Simulation summary

[PET-MAD-S 1.6 (machine-learned potential)] Ni2SSe (P-6m2) (remark: without LO-TO splitting): top optical phonon = 249 cm⁻¹
[GGA-PBE] C (Fd-3m), +3.6% biaxial strain in the (001) plane (remark: without LO-TO splitting): top optical phonon = 1247 cm⁻¹ [expt.: unstrained C (diamond, Fd-3m): highest zone-centre phonon = 1332 cm⁻¹ (single crystal, T2g, Raman)]
[GGA-PBEsol] cesium germanium trichloride (R3m) (remark: without LO-TO splitting): top optical phonon = 171 cm⁻¹ [expt.: highest zone-centre phonon = 237 cm⁻¹ (powder, unpolarised Raman)]
[PBE+D3(BJ)] CdPTe3 (C2/m) (remark: without LO-TO splitting): top optical phonon = 377 cm⁻¹
[GGA-PBEsol] tetragonal rutile stannic oxide, (001) plane strained biaxially by +2%, remaining dimensions unchanged (remark: without LO-TO splitting): top optical phonon = 689 cm⁻¹ [expt.: unstrained SnO2 (rutile, P42/mnm): highest zone-centre phonon = 779.2 cm⁻¹ (powder, Raman)]
[CHGNet 0.3.0 (machine-learned potential)] CN2Ti3 (P-3m1), under biaxial strain of +0.5% in the (0001) plane (remark: without LO-TO splitting): top optical phonon = 566 cm⁻¹
[MACE-MPA-0+D3(BJ) (machine-learned potential)] AlIn2N4Y (I4/mmm), P = 2 GPa (remark: without LO-TO splitting): top optical phonon = 535 cm⁻¹
[GGA-PBE] mercury thiogallate (P-42m) (remark: without LO-TO splitting): top optical phonon = 325 cm⁻¹
[r²SCAN] B2 rhodium aluminide, P = 12 GPa (remark: without LO-TO splitting): top optical phonon = 324 cm⁻¹
[SevenNet-l3i5 (machine-learned potential)] Ge2O8PbSi (P2) (remark: without LO-TO splitting): top optical phonon = 776 cm⁻¹
[MACE-MPA-0 (machine-learned potential)] O6SrTi3 (P4/mmm) (remark: without LO-TO splitting): top optical phonon = 722 cm⁻¹
[GGA-PBEsol] PbZrO3 (P4mm), on the lattice of PbTiO3 (remark: without LO-TO splitting): top optical phonon = 728 cm⁻¹
[PET-OMAD-S (machine-learned potential)] Hg2SSe (P-4m2), lattice parameters set to Cd2SSe values (remark: without LO-TO splitting): top optical phonon = 235 cm⁻¹
[MACE-MPA-0 (machine-learned potential)] Zr2HfCN2 (P3m1) (remark: without LO-TO splitting): top optical phonon = 517 cm⁻¹
[SevenNet-l3i5 (machine-learned potential)] Al2O6SnSr (I-42m) (remark: without LO-TO splitting): top optical phonon = 740 cm⁻¹
[SevenNet-l3i5 (machine-learned potential)] Al2HfO6Sr (R32) (remark: without LO-TO splitting): top optical phonon = 758 cm⁻¹
[PET-OMat-S (machine-learned potential)] GaN3Sc2 (Immm) (remark: without LO-TO splitting): top optical phonon = 583 cm⁻¹
[GGA-PBE] 2H-cuprous aluminate (P6_3/mmc) (remark: without LO-TO splitting): top optical phonon = 812 cm⁻¹ [expt.: CuAlO2 (delafossite, R-3m): highest zone-centre phonon = 767 cm⁻¹ (powder, Raman spectroscopy)]
[MACE-MPA-0 (machine-learned potential)] bismuth antimonide (R3m), uniaxial strain ∥ [0001]: +1.5% (remark: doubtful: it relaxed to a cell whose proportions differ from the given one's by over 8%; without LO-TO splitting): top optical phonon = 136 cm⁻¹
[GGA-PBE] CuAu-I ordered As2GaIn (P-4m2), (001) plane strained biaxially by +1.5%, remaining dimensions unchanged (remark: without LO-TO splitting): top optical phonon = 213 cm⁻¹
[DFT-LDA] CNZr2 (P4/mmm), uniaxial strain ∥ [001]: -3% (remark: without LO-TO splitting): top optical phonon = 615 cm⁻¹
[PET-OMat-S (machine-learned potential)] Mn6FeCu (Pm-3) (remark: without LO-TO splitting): top optical phonon = 290 cm⁻¹
[PET-OMat-S (machine-learned potential)] AlN8Sc7 (P2/m) (remark: without LO-TO splitting): top optical phonon = 673 cm⁻¹
[GGA-PBEsol] CdMg2O6Zn3 (R3), uniaxial strain ∥ [0001]: +2.4% (remark: without LO-TO splitting): top optical phonon = 567 cm⁻¹